GGA-PBEsol run on IrPdNi2Si2Ge2 (space group Pm), +1.5% biaxial strain in the (001) plane finished: unit-cell edge length a = 5.407 Å, lattice parameter b = 3.509 Å, c-axis lattice parameter = 5.897 Å, mass density = 9.163 g cm⁻³, mean nearest-neighbour (NN) spacing = 2.357 Å, smallest first-neighbour distance of silicon = 2.297 Å
r2SCAN meta-GGA run on lanthanum hafnium tantalum oxide LaHfTaO6 (space group P312) (remark: doubtful: it includes the strain energy of another functional's geometry) finished: E_form = -3.6 eV per atom
GGA-PBEsol run on intermetallic MnAu (space group C2/m), -0.5% biaxial strain in the (100) plane finished: net magnetization = 0.0 μ_B/atom
GGA-PBEsol run on thorium silicide ThSi (space group Pnma) finished: volume = 24 Å³/atom [lab value: volume = 24.08 Å³/atom (diffraction)]
MS2 run on titanium tantalum silicide TiTaSi4 (space group F222) finished: calculated VBM–CBM gap = 0.0 eV
PW91 run on Li2AuAl3O6 (space group C2/m) finished: E_form = -2.4 eV per atom
DFT-LDA run on Sc2V2GeSi (space group P4mm), -1% uniaxial strain along [100] finished: net magnetization = 0.0 μ_B/atom
r2SCAN meta-GGA run on Ruddlesden-Popper Sr2SnO4 (space group I4/mmm), -0.8% biaxial strain in the (110) plane finished: calculated VBM–CBM gap = 3.6 eV [lab value: unstrained Sr2SnO4 (Cmce): optical gap = 4.6 eV (roughly, at an unstated temperature, by optical absorption)]
WC run on cubic ZrO2 finished: volume = 11 Å³/atom [lab value: volume = 11.34 Å³/atom (diffraction)]
optB88-vdW run on intermetallic AuAgMg2 (space group Fm-3m) finished: volume = 18 Å³/atom
r2SCAN meta-GGA run on Hg2SbCl (space group R3m) finished: average DOS within approximately ±0.2 eV of the Fermi level = 0.173 states/eV per atom, Fermi-surface average of vF = 3.279 10⁵ m/s
r2SCAN meta-GGA run on Cu2CdSnTe2S2 (space group Fmm2), +1% biaxial strain in the (001) plane finished: strain energy = 1.007 meV/atom, average in-plane normal stress (+ tensile, − compressive) = 0.631 GPa
TPSS run on cubic AlP, -2.4% biaxial strain in the (110) plane finished: calculated VBM–CBM gap = 1.3 eV [lab value: unstrained AlP (F-43m): band gap = 2.45 eV (300 K, indirect absorption edge)]
MACE-MPA-0 (machine-learned potential) run on strontium titanium niobium oxide Sr2TiNbO6 (space group P4/mmm) finished: Hill shear modulus = 90.18 GPa, isotropic Young's modulus in the Voigt–Reuss–Hill (VRH) scheme = 230.5 GPa, elastic stiffness coefficient c11 = 331.0 GPa, elastic stiffness coefficient c12 = 92.75 GPa, elastic stiffness coefficient c13 = 97.52 GPa, elastic stiffness coefficient c33 = 318.7 GPa
GGA-PBE run on intermetallic RuFe (space group Pm-3m) (remark: without LO-TO splitting) finished: ω_max(Γ) = 190 cm^-1
DFT-LDA run on nickel oxide NiO (space group Fm-3m), +0.8% biaxial strain in the (110) plane (remark: not the ground state) finished: average DOS within approximately ±0.2 eV of the Fermi level = 1.006 states/eV per atom, Fermi-surface average of vF = 3.957 10⁵ m/s, largest atomic spin magnetic moment = 0.000 μB [lab value: unstrained NiO (Fm-3m): ordered moment = 1.698 μB (for Ni, 300 K, neutron powder diffraction)]
MACE-MPA-0 (machine-learned potential) run on TaMoN2 (space group P-6m2) finished: elastic stiffness coefficient c44 = 110.3 GPa, polycrystalline Poisson's ratio ν (Hill average) = 0.329, polycrystalline longitudinal sound velocity = 6.918 km/s, polycrystalline transverse sound velocity = 3.496 km/s, Debye temperature from elastic constants = 532.6 K
GGA-PBE run on pyrite-type CdSe2 finished: calculated VBM–CBM gap = 0.6 eV
GGA-PBE run on lead aluminum titanium oxide PbAl2TiO6 (space group I-42m) finished: volume = 10 Å³/atom
GGA-PBEsol run on Li4PCl (space group R-3m), +2% biaxial strain in the (0001) plane, other dimensions held finished: strain energy = 3.091 meV/atom, average in-plane normal stress (+ tensile, − compressive) = 1.486 GPa
MS2 run on NbSSe (space group P6_3mc) finished: DOS(EF) = 0.973 states/eV per atom
GGA-PBEsol run on cobalt platinum nickel silicide CoPtNiSi6 (space group P3m1) finished: volume = 14 Å³/atom
r2SCAN+D3(BJ) run on SiI3 (space group C2/m) finished: mass density = 4.035 g cm⁻³, mean nearest-neighbour (NN) spacing = 2.416 Å, unit-cell edge length a = 7.205 Å, lattice parameter b = 12.45 Å, c-axis lattice parameter = 7.879 Å, β (conventional cell) = 107.8 degrees
DFT-LDA run on B1 PbS, started as Pmmn finished: Hill shear modulus = 35.25 GPa, isotropic Young's modulus in the Voigt–Reuss–Hill (VRH) scheme = 89.56 GPa, energy relative to the rock-salt phase = -0.62 meV/atom, polycrystalline Poisson's ratio ν (Hill average) = 0.270, polycrystalline longitudinal sound velocity = 3.752 km/s, polycrystalline transverse sound velocity = 2.105 km/s [lab value: shear modulus = 31.9 GPa (295 K, Voigt-Reuss-Hill average of measured elastic constants), Young's modulus = 68.95 GPa (polycrystal, resonant ultrasound spectroscopy), Poisson's ratio = 0.27 (polycrystal, PECS sintered), longitudinal speed of sound = 3.75 km/s (298 K), transverse speed of sound = 1900 m/s (300 K, ultrasonic pulse-echo)]